DFT results

formula; space group; system; theory; remark; result; lab value
Pr2TiAlO6; R-3; uniaxial strain ε = +0.5% along [0001]; SevenNet-l3i5 (machine-learned potential); -; "energy difference ΔE with respect to the unstrained lattice 0.175 meV atom⁻¹; longitudinal stress in uniaxial tension (+) or compression (−) 0.948 GPa"; -
Ti2GeO; Cmmm; -; MACE-MPA-0 (machine-learned potential); doubtful: it relaxed to a cell whose proportions differ from the given one's by over 8%; volume per atom 15 Å^3/atom; -
omega-phase Ti; -; -; PBE+rVV10L; -; "N(E) within ~0.2 eV of EF 0.978 states/eV per atom; energy relative to bcc -115.5 meV atom⁻¹"; -
NaNO2; Imm2; -; PBEsol; -; "unit cell dimension a 3.547 Å; unit-cell edge length b 5.418 Å; c 5.522 Å; volumetric mass density 2.159 g/cm³; average nearest-neighbor distance 1.566 Å"; a = 3.665, b = 5.358, c = 5.67 Å (diffraction, on the paper's own axes), density = 2.1 g/cm³ (300 K)
CuAu-ordered AlGaN2; -; -; PBE; -; "volumetric mass density 4.624 g/cm³; average nearest-neighbor distance 1.923 Å; unit cell dimension a 3.168 Å; c 4.462 Å; mean distance d_avg of the 4 nearest atoms from the N site 1.938 Å"; -
WSe3; Pm-3m; -; PET-OMAD-S (machine-learned potential); doubtful: it includes the strain energy of another functional's geometry; formation energy from the elements 0.2 eV atom⁻¹; -
Ta2O5; Pmm2; -1% biaxial strain parallel to (001); PET-OMAD-S+D3(BJ) (machine-learned potential); -; "energy difference ΔE with respect to the unstrained lattice 2.840 meV atom⁻¹; mean in-plane stress σ∥ (positive = tensile) -3.715 GPa"; -
Ba2PbTi3O9; P4/mmm; -; MACE-MPA-0 (machine-learned potential); -; formation energy from the elements -3.0 eV atom⁻¹; -
AuIn; R-3m; -; PBE; doubtful: it relaxed to a cell whose proportions differ from the given one's by over 8%; theoretical band gap Eg 0.0 eV; AuIn (phase not stated): band gap = 0 eV (a metal, no gap)
PdTa2S3Se3; -; two-dimensional crystal, uniaxial strain εyy = +4.8%, y in-plane and ⊥ shortest lattice vector; PBE; -; "N(E) within ~0.2 eV of EF 0.121 states/eV per atom; energy difference ΔE with respect to the unstrained lattice 18.97 meV atom⁻¹; in-plane uniaxial stress (+ tensile, − compressive) 3.615 N/m"; -
Ba3CdTa2O9; P-3m1; +0.75% biaxial strain parallel to (0001); PBE; -; theoretical direct gap Eg,dir 3.565 eV; -
MoSSe; P63mc; -; PBE+D3(BJ); -; theoretical direct gap Eg,dir 1.577 eV; -
GeSiO4; Cmmm; -1% biaxial strain parallel to (100); PBE; -; "distance from O to its farthest first-shell neighbor 1.932 Å; out-of-plane strain ε⊥ for the (100) orientation 0.359 %"; -
Al2NP; R3m; +1.5% biaxial strain in the (0001) plane, other dimensions held; PBE; -; "energy difference ΔE with respect to the unstrained lattice 5.221 meV atom⁻¹; mean in-plane stress σ∥ (positive = tensile) 3.582 GPa"; -
In2PAs; Pmn21; -; revPBE+D3(BJ); doubtful: the gap is so narrow that the bands may be inverted; hole effective mass (harmonic mean over directions) 0.061 mₑ; -
rock salt GeS; Fm-3m; -; RPBE; doubtful: so small a gap may close between the k-points; theoretical band gap Eg 0.1 eV; GeS (orthorhombic, Pnma): band gap = 1.8 eV
NbMnCoAl; F-43m; -; MACE-MPA-0 (machine-learned potential); -; volume per atom 13 Å^3/atom; -
AgAuSn8; C222; -; r2SCAN; -; N(E) within ~0.2 eV of EF 0.428 states/eV per atom; -
PdNi3; Fm-3m; 3 GPa; MEAM (force field); -; volume per atom 12 Å^3/atom; -
Ba3Ti2SnO9; Cmmm; -; PBE; -; volume per atom 14 Å^3/atom; -
CoNi3; I4/mmm; ε = +3% along [001], all other strain components zero; WC; -; magnetic moment 0.9 μ_B/atom; unstrained CoNi3 (alloy, Fm-3m): saturation moment per atom = 0.9625 μB (magnetic induction)
InAs; -; uniaxial strain ε = -1% along [001]; PBE+D3; -; volume per atom 29 Å^3/atom; unstrained InAs (F-43m): volume = 27.79 Å³/atom (diffraction)
TaIrSi2; Pmn21; +3% biaxial strain parallel to (001); r2SCAN; -; N(E) within ~0.2 eV of EF 0.410 states/eV per atom; -
Ga3AlO6; Cm; uniaxial strain ε = -2% along [001]; HSE06@PBE; -; theoretical band gap Eg 4.5 eV; Al0.5Ga1.5O3 (alloy, monoclinic beta, C2/m): band gap = 5.15 eV (film, XPS energy loss onset)